crystal	symmetry	system	method	volume [Å³ per atom]	experiment
rhombohedral Al₂NP	R3m	ε_biax = -3% in the (0001) plane	LDA	14.0	-
rhombohedral ordered In₀.₇₅Al₀.₂₅P₀.₇₅Sb₀.₂₅	R3m	-	r²SCAN	26.5	-
rhombohedral ordered Sn₀.₅Ge₀.₅S₀.₅Se₀.₅	R3m	-	PET-OMAD-S (machine-learned potential)	22.8	-
monoclinic Zr₄V₃CrGe₄	C2/m	P = 5 GPa	r²SCAN	16.2	-
orthorhombic K₂MgBrClI₂	Immm	-	HSE06	34.4	-
tetragonal RuPd₂NiGe₂	P-4m2	-	r²SCAN+rVV10	14.2	-
hexagonal CaCdAsH	P6₃mc	+1% axial strain in the [11-20] direction	GAM	22.0	-
TiO	P-62m	-2.4% biaxial strain in the (10-10) plane	AM05+U	10.3	unstrained TiO (Fm-3m): volume = 9.11 Å³/atom (diffraction)
Ba2B2S5	P1	-	PBEsol	27.5	-
rhombohedral Cu₂TiCl₆	R3	-	HSE06+D3(BJ)	21.2	-
tetragonal HfGaAl₂	I4/mmm	-	SCAN	16.8	-
monoclinic HfAg	P2₁/m	-	MACE-MPA-0 (machine-learned potential)	20.1	-
tetragonal IrIn₆	P4/mmm	ε_biax = -2% in the (001) plane	r²SCAN	23.7	-
tetragonal Ti₃Nb₂Cu	P4/mmm	-	r²SCAN	16.3	-
trigonal Ge₃STe₅	P3m1	-	LDA	25.4	-
β-SeO₂	-	ε_biax = +1.6% in the (001) plane	rVV10	14.8	unstrained SeO2 (P42/mbc): volume = 14.65 Å³/atom (173 K, diffraction)